First-principles data

formula; symmetry; case; theory; remark; result; experiment
Sr₂PdAgN; #123; -; PET-OMAD-S (machine-learned potential); -; "Hill-averaged shear modulus G_H 32.60 GPa; E_Hill 83.47 GPa; C11 107.5 GPa; C12 19.64 GPa; C13 36.44 GPa; C33 201.6 GPa"; -
PbSiS₄; #82; -; DFT-PBEsol; without LO-TO splitting; top zone-centre optical mode 527 cm-1; -
Al4N3P; Cm; -; PET-OMat-S (machine-learned potential); -; lowest zone-centre optic mode frequency (negative when imaginary) 149.8 cm-1; -
YScAlN₃; #156; -; N12; -; lowest zone-centre optic mode frequency (negative when imaginary) 143.9 cm-1; -
TiSi₂C₃; #156; -; DFT (r2SCAN); doubtful; electron effective mass m* 0.79 m_e; -
YAgIn5; P4/mmm; -; r²SCAN+SOC; -; E_form -0.3 eV atom⁻¹; -
KGeSb; P3m1; -; PBEsol on HSE06 bands with spin–orbit coupling; -; "electron mobility averaged over all directions at 300 K 3111 cm² V⁻¹ s⁻¹; basal-plane component of the electron mobility tensor at 300 K 3713 cm² V⁻¹ s⁻¹; electron mobility μ_e in the c direction at 300 K 1908 cm² V⁻¹ s⁻¹; μ_h (300 K, directional average) 297.5 cm² V⁻¹ s⁻¹; hole drift mobility μ_p (⊥ c, T = 300 K) 162.0 cm² V⁻¹ s⁻¹; out-of-plane (c-axis) hole mobility at 300 K 568.4 cm² V⁻¹ s⁻¹"; -
alpha-vanadium pentoxide; -; -; optPBE-vdW; -; cell volume per atom 13 Å^3/atom; volume = 12.91 Å³/atom (diffraction)
CuZnAlSe₃; #8; -; DFT-PBEsol; -; E_form -0.6 eV atom⁻¹; -
NH₄At; #44; +1% biaxial strain in the (001) plane; DFT (r2SCAN); doubtful: two programs disagree under PBEsol; lowest zone-centre optic mode frequency (negative when imaginary) -111.7 cm-1; -
ReCoB₂; #38; -; MACE-MPA-0 (machine-learned potential); -; lowest zone-centre optic mode frequency (negative when imaginary) 113.7 cm-1; -
CaInAlCl₆; #149; -; r²SCAN+rVV10; doubtful; reciprocal of the direction-averaged inverse hole effective mass 0.826 m_e; -
TaP₄; #15; -; DFT-PBEsol; -; elastic Debye temperature θ_D 415.8 K; -
HgGa₂Se₂Te₂; #5; -; GW (G₀W₀@HSE06); -; computed minimum direct band gap 1.781 eV; -
V2TiReS8; Pmm2; -; optB86b-vdW; doubtful: it includes the strain energy of another functional's geometry; E_form -1.1 eV atom⁻¹; -
YLiS2; P2/m; -; DFT (r2SCAN); -; "volumetric mass density 2.998 g/cm³; average nearest-neighbor distance ⟨d_NN⟩ 2.522 Å; unit-cell edge length a 6.579 Å; b 3.939 Å; unit-cell parameter c 6.861 Å; angle β between the conventional lattice vectors a and c 94.62 °"; -
CaZnGa2Al; I-4m2; +1.5% biaxial strain in the (001) plane; PET-OMAD-S (machine-learned potential); -; "strain energy 2.933 meV per atom; mean in-plane stress σ_∥ (positive = tensile) 1.613 GPa"; -
BiSb₃O₈; #5; -; DFT-PBEsol; doubtful; reciprocal of the direction-averaged inverse hole effective mass 2.973 m_e; -
Na₂Li₂BaP₂; #166; -; WC; -; cell volume per atom 22 Å^3/atom; -
ordered RuAl₂.₂₅In₀.₇₅; #10; -; DFT-PBEsol; -; E_form -0.4 eV atom⁻¹; -
Zr₂Rh₂BiSb; #115; -; DFT (r2SCAN); -; cell volume per atom 21 Å^3/atom; -
W₃IrPt₂; #123; on the lattice of Nb3IrPt2; SCAN; -; DOS near E_F (about ±0.2 eV) 0.679 states/eV per atom; -
ScPd₅P; #123; -; hybrid DFT (HSE06); without LO-TO splitting; top zone-centre optical mode 327 cm-1; -
Ti₆HfNb₂In₃; #65; -; DFT-PBEsol; -; bulk elastic modulus 115 GPa; -